We ran PBEsol on ZrTaCr₂C₄ (space group R-3m, #166) and found that its lattice constant a is 3.100 Å, its lattice constant c is 29.09 Å, its density is 8.729 g/cm³ and its mean distance to the nearest neighbour is 2.127 Å.
When beta1-Cu₃Al is calculated with r2SCAN, the lattice constant a is 5.784 Å, the density is 7.469 g/cm³, the mean distance to the nearest neighbour is 2.505 Å, the shortest distance from Al to its first shell of neighbours is 2.505 Å and the longest distance from Al to its first shell of neighbours is 2.505 Å. As measured, it has a = 5.84 Å (β1, BiF3 type, listed for 300-600 C).
When rhombohedral ErOF is calculated with PBEsol, the lattice constant a is 3.761 Å, the lattice constant c is 18.77 Å, the density is 8.764 g/cm³, the mean distance to the nearest neighbour is 2.294 Å, the shortest distance from O to its first shell of neighbours is 2.241 Å and the longest distance from O to its first shell of neighbours is 2.242 Å. In the lab, it shows a = 3.782, c = 18.81 Å (rhombohedral, hexagonal axes). In the lab, ErOF (phase not stated) shows a density of 8.65 g/cm³.
When K2TlPO4 (space group Imm2) (+0.75% biaxial strain in the (001) plane) is calculated with HSE06, the lattice constant a is 5.758 Å, the lattice constant b is 8.246 Å, the lattice constant c is 6.037 Å, the density is 4.375 g/cm³, the mean distance to the nearest neighbour is 1.928 Å and the shortest distance from O to its first shell of neighbours is 1.536 Å.
When Cu₂HgIn₂S₅ (space group Cm, #8) is calculated with r2SCAN, the lattice constant a is 20.70 Å, the lattice constant b is 3.967 Å, the lattice constant c is 5.593 Å, the density is 5.383 g/cm³, the mean distance to the nearest neighbour is 2.360 Å and the β of the conventional cell is 105.4 °.
We ran r2SCAN on Rh₂Pd₃ (space group R-3m, #166) and found that its lattice constant a is 2.740 Å, its lattice constant c is 33.41 Å, its density is 12.04 g/cm³, its mean distance to the nearest neighbour is 2.693 Å, its shortest distance from Rh to its first shell of neighbours is 2.629 Å and its longest distance from Rh to its first shell of neighbours is 2.740 Å.
When HgZn₃S₄ (space group P-43m, #215) (P-43m-type ordering) is calculated with HSE06, the lattice constant a is 5.548 Å, the density is 5.104 g/cm³ and the mean distance to the nearest neighbour is 2.384 Å.
When SrPd₅Ge₂ (space group Immm, #71) is calculated with r2SCAN, the lattice constant a is 3.981 Å, the lattice constant b is 7.187 Å, the lattice constant c is 10.02 Å, the density is 8.859 g/cm³, the mean distance to the nearest neighbour is 2.545 Å and the shortest distance from Pd to its first shell of neighbours is 2.431 Å.
When C4HN5 (space group P21/c) (+1.6% biaxial strain in the (010) plane) is calculated with r2SCAN+D3(BJ), the lattice constant a is 6.077 Å, the lattice constant b is 10.73 Å, the lattice constant c is 7.634 Å, the density is 1.594 g/cm³, the mean distance to the nearest neighbour is 1.196 Å and the shortest distance from N to its first shell of neighbours is 1.022 Å. As measured, C4HN5 (P21/c) has a = 6.016, b = 11.217, c = 7.562 Å (single crystal, 200 K, single-crystal X-ray diffraction, on the paper's own axes).
When Cu₄Cd₂Ge₂SeSTe₆ (space group Cm, #8) (under biaxial strain of -1.5% in the (001) plane) is calculated with PBEsol, the lattice constant a is 11.40 Å, the lattice constant b is 8.358 Å, the lattice constant c is 8.596 Å, the density is 6.086 g/cm³, the mean distance to the nearest neighbour is 2.438 Å and the shortest distance from Se to its first shell of neighbours is 2.376 Å.
We ran PBEsol on RuRhCo₆ (space group Pmm2, #25) (under biaxial strain of +1% in the (001) plane) and found that its lattice constant a is 2.575 Å, its lattice constant b is 8.069 Å, its lattice constant c is 4.383 Å, its density is 10.16 g/cm³, its mean distance to the nearest neighbour is 2.461 Å and its shortest distance from Rh to its first shell of neighbours is 2.537 Å.
We ran r2SCAN on V₃CP (space group Cmcm, #63) (under biaxial strain of +0.5% in the (001) plane) and found that its lattice constant a is 3.126 Å, its lattice constant b is 9.676 Å, its lattice constant c is 7.455 Å, its density is 5.767 g/cm³, its mean distance to the nearest neighbour is 2.087 Å and its shortest distance from V to its first shell of neighbours is 1.968 Å.